Simulation summary

We ran r²SCAN on Ni4PdAgIn6 (P2/m, monoclinic) and found that its volume is 18.6 Å³ per atom.

When Sb4MnSe8 (R-3m, rhombohedral) (+1.6% equibiaxial strain in (0001)) is calculated with SevenNet-l3i5 (machine-learned potential), the energy relative to the unstrained cell is 2.652 meV/atom and the mean in-plane stress, positive in tension is 0.968 GPa.

When C8H32B6CrO2 (P21/c) (at 1.5 GPa) is calculated with r2SCAN+rVV10 (remark: not the ground state; doubtful: the cells may be in different spin or electronic states, so their differences needn't come from the stated change), the lattice constant a is 8.760 Å, the lattice constant b is 8.261 Å, the lattice constant c is 12.10 Å, the density is 1.260 g/cm³, the shortest distance from Cr to its first shell of neighbours is 1.940 Å and the change in volume is -5.269 %. Experimentally, C8H32B6CrO2 (P21/c) has a = 9.224, b = 8.725 Å (single crystal, 193 K, single-crystal X-ray diffraction, on the paper's own axes).

When Pb5STe4 (Imm2, orthorhombic) is calculated with LDA (remark: doubtful), the electron effective mass is 0.89 electron masses.

When sanmartinite (zinc tungstate) (+2% (010) biaxial strain, out-of-plane dimension fixed) is calculated with GAM, the electron effective mass is 1.64 electron masses.

We ran LDA on CrSeBr (chromium selenide bromide) (C2/m, monoclinic) and found that its magnetic moment is 1.00 μB per atom.

When Sc2Ga4AlInO12 (C2, monoclinic) (uniaxial strain ε = +2% along [100]) is calculated with GGA-PBEsol, the energy relative to the unstrained cell is 2.011 meV/atom and the uniaxial stress, positive in tension is 3.164 GPa.

When Ti3Fe2Ag (P4/mmm, tetragonal) is calculated with EAM (force field), the elastic constant C44 is 69.35 GPa, the Poisson's ratio (Hill average) is 0.362, the longitudinal speed of sound in a polycrystal is 5.142 km/s, the transverse speed of sound in a polycrystal is 2.391 km/s and the elastic Debye temperature is 322.1 K.

When Cs2KYBr6 (P4/mmm, tetragonal) (P4/mmm-type order, 33% pairs of dissimilar atoms) is calculated with GGA-PBEsol, the energy relative to the Fm-3m order is 92.27 meV/atom.

When Hf2Pd2SiGe3 (Amm2, orthorhombic) is calculated with r²SCAN, the volume is 17.1 Å³ per atom.

We ran MACE-MPA-0 (machine-learned potential) on Sc3O (P6_322, hexagonal) and found that its formation energy is -1.53 eV per atom.

When LiYbTe2 (P4/mmm, tetragonal) is calculated with PET-OMat-S (machine-learned potential), the energy relative to the R-3m order is 86.56 meV/atom.